First-principles data

HfSi₅N₈ (I4̄) by PBE (remark: doubtful) -> hole conductivity effective mass (directional harmonic mean) 1.905 m₀
vanadium phosphide VP₂ (C2/m) by PBEsol -> average nearest-neighbor distance at the 8-coordinate V site 2.436 angstrom
Pb2SSe (C2/m), +2% biaxial strain in the (001) plane by mBJ -> theoretical Eg^dir 1.127 eV [experiment: unstrained PbS0.5Se0.5 (alloy, Fm-3m): band gap = 0.33 eV (300 K)]
As₂AlN₃ (R3) by PET-OMat-S (machine-learned potential) (remark: without LO-TO splitting) -> highest optical phonon frequency at Γ 649 cm-1
Mg₃SSeTe (P3m1), under 2 GPa pressure by PBE -> a-axis lattice constant 4.215 angstrom, c-axis lattice parameter 10.41 angstrom, mass density 3.231 g cm⁻³, mean nearest-neighbour distance 2.534 angstrom, shortest Te–neighbor distance in the first coordination shell 2.699 angstrom, maximum first-shell Te–neighbour separation r_max 2.763 angstrom
zirconium molybdenum nitride ZrMoN₂ (P6̄m2) by revPBE -> electronic DOS in a window of about ±0.2 eV centered on the Fermi energy 0.426 states/eV per atom
MoSSe, 2D slab by GFN1-xTB (tight binding) (remark: without LO-TO splitting) -> highest optical phonon frequency at Γ 321 cm-1
FeB-type TiSi, -0.75% biaxial strain parallel to (001) by PBE -> atomic volume 14.7 Å³/atom
CoFeNi intermetallic (P3m1) by MACE-MPA-0 (machine-learned potential) -> C44 60.49 GPa, νH 0.322, longitudinal wave speed cL in a polycrystal 5.429 km/s, isotropic aggregate VS 2.781 km/s, Debye temperature from elastic wave velocities 413.1 K [experiment: CoFeNi (alloy, Fm-3m): Poisson's ratio = 0.34 (isotropic average from single-crystal sound velocities)]
HfWO5 (Amm2) by PBEsol -> mass density 7.473 g cm⁻³, mean nearest-neighbour distance 1.905 angstrom, a-axis lattice constant 3.835 angstrom, unit-cell parameter b 3.834 angstrom, c-axis lattice parameter 13.37 angstrom, average nearest-neighbor distance at the 5-coordinate Hf site 2.032 angstrom
ZnCdSSe (P3m1), at the lattice parameters of HgZnSSe by PBE -> theoretical Eg^dir 0.809 eV [experiment: Cd0.5Zn0.5S0.5Se0.5 (wurtzite, P63mc): band gap = 2.43 eV (film, 300 K, optical transmission)]
niobium zirconium titanium nitride Nb₂ZrTi₂N₅ (Cm) by PBE -> atomic volume 10.6 Å³/atom
In₂SeS (Pmn2₁) by PBE -> effective mass of electrons 0.32 m₀
delafossite CuInO2 (R-3m), +1% biaxial strain in the (10-10) plane by PET-OMat-S (machine-learned potential) -> atomic volume 14.4 Å³/atom [experiment: unstrained CuInO2 (R-3m): volume = 13.60 Å³/atom (diffraction)]
cobalt nickel silicide Co₂Ni₃Si₁₀ (R3̄m), ε_[0001] = +0.5%, uniaxial by PET-OMat-S (machine-learned potential) -> atomic volume 13.0 Å³/atom
indium scandium oxide InScO₃ (P3m1), under biaxial strain of +2.4% in the (112̄0) plane, other dimensions fixed by r2SCAN -> average in-plane normal stress (+ tensile, − compressive) 7.018 GPa
BeZrCTe (R3m) by PBEsol (remark: doubtful: it includes the strain energy of another functional's geometry) -> E_form 0.30 eV atom⁻¹
Cr3MoN2 (Imm2) by LDA -> atomic volume 9.9 Å³/atom
δ-WN (P-6m2), -1.5% biaxial strain in the (0001) plane by r2SCAN -> electronic DOS in a window of about ±0.2 eV centered on the Fermi energy 0.482 states/eV per atom, average Fermi velocity 7.530 10⁵ m/s, strain-induced change in total energy 8.350 meV atom⁻¹, average in-plane normal stress (+ tensile, − compressive) -9.912 GPa
Zr2SSe3 (P3m1), on the lattice of Sn2SSe3 by PBE+D3(BJ) -> mean nearest-neighbour distance 2.660 angstrom, average nearest-neighbor distance at the 6-coordinate Zr site 2.672 angstrom
Al₂InPAs₂ (I4̄m2), under 2 GPa pressure by PW91 -> effective mass of electrons 0.10 m₀
barium calcium titanium oxide BaCaTi₂O₆ (P4/mmm) by PBE (remark: doubtful: it includes the strain energy of another functional's geometry) -> E_form -3.07 eV atom⁻¹
Zn₂Bi intermetallic (P6₃/mmc) by PET-OMAD-S (machine-learned potential) -> lowest optical-branch frequency at the BZ center (negative for an imaginary mode) -65.00 cm-1
Ta2NbSbO10 (Pm), +2% uniaxial strain along [100] by PET-OMAD-S (machine-learned potential) -> strain-induced change in total energy 6.229 meV atom⁻¹, uniaxial stress (+ tensile, − compressive) 6.423 GPa
PtPb₄ intermetallic (P4/nbm), -0.75% biaxial strain parallel to (100) by SCAN -> electronic DOS in a window of about ±0.2 eV centered on the Fermi energy 0.448 states/eV per atom
YGa2AlN4 (Pm), -1.6% biaxial strain in the (001) plane by PBEsol -> atomic volume 12.4 Å³/atom
GeSb₂Te₄, 2D slab by rev-vdW-DF2 (remark: doubtful) -> valence band maximum below the vacuum level 5.29 eV
Ga₄TeSeS₂ (Fmm2), -1.5% [001] uniaxial strain, lateral dimensions fixed by r2SCAN -> theoretical Eg^dir 0.205 eV
zirconium hafnium oxide Zr₃HfO₈ (Pmm2) by PBEsol -> atomic volume 11.0 Å³/atom
Sr3AlAs3 (Cmce) by LAK -> effective mass of electrons 0.60 m₀
Ni2Zn2Nb2O9 (P-3c1) by PBE+U -> atomic volume 11.3 Å³/atom
eta-InCu₂ (P6₃/mmc), under 7.5 GPa pressure by PBEsol -> atomic volume 13.9 Å³/atom